First-principles data

| crystal | symmetry | system | method | volume [Å³ per atom] | experiment |
|---|---|---|---|---|---|
| rock-salt GeSe | Fm-3m | at 2 GPa | AM05 | 21.8 | GeSe (Pnma) at ambient pressure: volume 22.91 Å³/atom (diffraction) |
| orthorhombic ZnSiO3 (zinc metasilicate) | Imm2 | - | SevenNet-0 (machine-learned potential) | 9.0 | ZnSiO3 (C2/c): volume 11.05 Å³/atom (diffraction) |